L12 Ag₃In
functional: BEEF-vdW
average volume per atom: 19.8 Å^3/atom
expt.: volume = 17.79 Å³/atom (diffraction)

Cs2KMoBr4Cl2 (I4/mmm)
functional: optPBE-vdW
average volume per atom: 35.7 Å^3/atom

tetragonal MgCo₄Ge₆ (I-42m, tetragonal)
functional: DFT-r2SCAN
average volume per atom: 14.6 Å^3/atom

NiTaO4 (I41md)
functional: MACE-MPA-0 (machine-learned potential)
average volume per atom: 11.3 Å^3/atom

monoclinic Cd₂Zn₄S₃Se₃ (Cm, monoclinic)
functional: PET-MAD-S 1.6 (machine-learned potential)
average volume per atom: 23.0 Å^3/atom

hexagonal Ba₂Mg₆Ge₃ (P-62m, hexagonal)
functional: LAK
average volume per atom: 26.8 Å^3/atom

KLiHgF6 (P312)
functional: DFT-r2SCAN
average volume per atom: 16.1 Å^3/atom

rhombohedral MgSc₂Au₄In (R-3m, rhombohedral)
functional: DFT-PBEsol
average volume per atom: 18.4 Å^3/atom